Calculations on rock-salt barium sulfide (space group Fm-3m, No. 225) (-0.5% biaxial strain in the (001) plane) with PBE+D3(BJ)+SOC yield an orientationally averaged effective hole mass (harmonic average) of 0.560 m0.

Calculations on trigonal CMoNNb (space group P3m1, No. 156) with r²SCAN yield a formation energy from the elements of -0.7 eV atom⁻¹.

Calculations on B1 magnesium oxide (+1.6% uniaxial strain along [001], other dimensions held) with GGA-PBEsol yield an orientationally averaged effective hole mass (harmonic average) of 0.835 m0, an E_strain of 1.896 meV per atom and a uniaxial stress σ (positive in tension) of 4.336 GPa.

Calculations on wurtzite SiGe (space group P63mc) with GGA-PBEsol yield an elastic stiffness constant C13 of 29.00 GPa, an elastic stiffness constant C33 of 191.8 GPa, an elastic stiffness constant C44 of 45.14 GPa, a νH of 0.215, an empirically estimated Vickers hardness of 8.629 GPa and a polycrystalline P-wave velocity of 6.318 km/s.

Calculations on famatinite Cu3S4Sb with r²SCAN yield an average volume per atom of 19 Å3/atom. Experimentally, Cu3S4Sb (I-42m) has a volume of 19.55 Å³/atom (diffraction).

Calculations on tetragonal ordered Ge0.75Si0.25 (space group P-4m2, No. 115) (+1.5% biaxial strain in the (001) plane) with vdW-DF-cx yield an E_strain of 3.991 meV per atom and a direction-averaged in-plane stress σip (positive for tension) of 1.844 GPa.

Calculations on rhombohedral ordered Hg0.5Mg0.5S (space group R3m, No. 160) with GLLB-SC yield an orientationally averaged effective hole mass (harmonic average) of 0.392 m0.

Calculations on cubic potassium (space group Im-3m, No. 229) (+1% uniaxial strain along [110]) with GGA-PBEsol yield an intrinsic resistivity at 300 K of 6 μΩ cm. When unstrained K (Im-3m) is measured, the resistivity is 6.1 μΩ cm (273 K, electrical conductivity).

Calculations on tetragonal CaRu2Ge2 (calcium ruthenium germanide) (space group I4/mmm, No. 139) with GGA-PBEsol yield an average volume per atom of 18 Å3/atom.

Calculations on hexagonal diamond Sn (space group P63/mmc) with GFN1-xTB (tight binding) yield an average volume per atom of 35 Å3/atom. Measurements on Sn (I41/amd) find a volume of 27.05 Å³/atom (diffraction).

Calculations on cubic lithium bromide (space group Fm-3m, No. 225) (on the lattice of LiCl) with HSE06@PBE yield a calculated bandgap energy of 6.9 eV. Experiment gives unstrained LiBr (rock salt, Fm-3m) a band gap of 7.6 eV (mostly low-temperature values).

With GGA-PBEsol, we obtain for bromellite (beryllium oxide) (at 5 GPa) a calculated minimum direct band gap of 7.754 eV. Measurements on BeO (P63mc) at ambient pressure find a band gap of 10.6 eV.

Calculations on hexagonal titanium (space group P6/mmm, No. 191) with GGA-PBEsol yield an average volume per atom of 16 Å3/atom. When Ti (P63/mmc) is measured, the volume is 17.66 Å³/atom (diffraction).

With r²SCAN, we obtain for B2 AgSc (at 7.5 GPa) an electron-phonon coupling constant λ of 0.365 and an average distance an electron travels between collisions at 300 K of 5.699 nm.

Calculations on orthorhombic Ti-Al compound TiAl2 (space group Cmcm, No. 63) with GGA-PBEsol yield a calculated bandgap energy of 0.0 eV.

Calculations on TiTaAl2 (space group P4/mmm) with r²SCAN yield a density of electronic states g(E) within roughly 0.2 eV on either side of the Fermi level of 0.598 states/eV per atom, a Drude plasma energy ħω_p averaged over directions of 5.245 eV, an in-plane Drude plasma frequency of 5.276 eV, a Drude plasma energy ħω_p along the c axis of 5.183 eV, a ρ × λ (directional average) of 10.39 10⁻¹⁶ Ω m² and a product of resistivity and electron mean free path in the ab plane of 9.908 10⁻¹⁶ Ω m².